Compound, Space group, Case, Functional, V/N [Å3/atom], experiment
tetragonal intermetallic MnCo6Pt, P4/mmm, +0.75% biaxial strain in the (100) plane, DFT-PBEsol, 11, -
tetragonal CSi2, I4/mmm, -, DFT (LDA), 16, -
orthorhombic ZnSeO4, Pnma, -, DFT-PBE, 13, -
LaAgOS, P3m1, +3.6% uniaxial strain along [1-100], DFT-PBEsol, 21, unstrained LaAgOS (P4/nmm): volume 18.74 Å³/atom (diffraction)
rhombohedral indium gallium arsenide In2Ga3As5, R3m, -, DFT (r2SCAN), 25, -
rhombohedral Ti5CN4, R-3m, -3% biaxial strain in the (11-20) plane, PET-OMat-S (machine-learned potential), 9, -
monoclinic Sn2HfGeN4, Cm, -, MACE-MPA-0 (machine-learned potential), 16, -
hexagonal niobium nitride NbN, P63mc, -, MACE-MPA-0 (machine-learned potential), 13, NbN (Fm-3m): volume 10.57 Å³/atom (diffraction)